CdI2-type S<sub>2</sub>Si, -1% axial strain in the [11-20] direction by r2SCAN+D3(BJ) (remark: without LO-TO splitting) -> highest zone-center phonon 584 cm-1 [experiment: unstrained S2Si (bulk chain structure of edge-sharing tetrahedra, Ibam): highest zone-centre phonon 630 cm⁻¹ (Raman)]